| crystal | space group | system | experiment | method | remark | top zone-centre optical mode [cm^-1] |
|---|---|---|---|---|---|---|
| RuNiAl2 | P4/mmm, #123 | -1% strain applied along the [100] axis | - | PET-OMat-S (machine-learned potential) | without LO-TO splitting | 377 |
| InAlO3 | R3m, #160 | - | - | MACE-MPA-0 (machine-learned potential) | without LO-TO splitting | 674 |
| rhombohedral BaTiO3 | - | -1% strain applied along the [0001] axis | unstrained BaTiO3 (R3m): highest zone-centre phonon = 522 cm⁻¹ (single crystal, Raman scattering) | PBE | without LO-TO splitting | 530 |
| MgTeO4 | Cmcm, #63 | - | - | MACE-MPA-0 (machine-learned potential) | without LO-TO splitting | 816 |
| ZnSiSb2 | R3m | - | - | PET-OMAD-S (machine-learned potential) | without LO-TO splitting | 359 |
| NiBr2 | R-3m, #166 | +0.8% equibiaxial strain in (0001) | - | vdW-DF-C09 | doubtful: differences from other cells or methods may come from unequal k-meshes, smearings or other settings; without LO-TO splitting | 201 |
| Li2PbNAs | P4/mmm, #123 | -0.5% equibiaxial strain in (001) | - | optB88-vdW | without LO-TO splitting | 524 |
| Y2CdSe4 | P3m1, #156 | - | - | LDA | without LO-TO splitting | 323 |
| HgTe | F-43m | - | HgTe (zinc blende, F-43m): highest zone-centre phonon = 116 cm⁻¹ (film, 1.5 K, resonant Raman scattering) | r2SCAN | without LO-TO splitting | 101 |
| LuSbAs | C2, #5 | - | - | PET-OMat-S (machine-learned potential) | without LO-TO splitting | 210 |
| ZrMoN2 | R-3m, #166 | - | - | PET-OMAD-S (machine-learned potential) | without LO-TO splitting | 559 |
| fluoroperovskite TlCaF3 | - | - | - | r2SCAN | without LO-TO splitting | 440 |
| Ga2AlNP2 | Imm2 | at 10 GPa | - | SevenNet-0 (machine-learned potential) | without LO-TO splitting | 543 |
| α-Sn | - | - | Sn (alpha (diamond cubic), Fd-3m): highest zone-centre phonon = 196.7 cm⁻¹ (film, 300 K, Raman mapping) | PET-MAD-S 1.6 (machine-learned potential) | without LO-TO splitting | 179 |
| Ru7Ni3 | Amm2 | - | - | PET-OMat-S (machine-learned potential) | without LO-TO splitting | 257 |
| CdZnSeTe | R3m | - | - | Stillinger-Weber (force field) | without LO-TO splitting | 301 |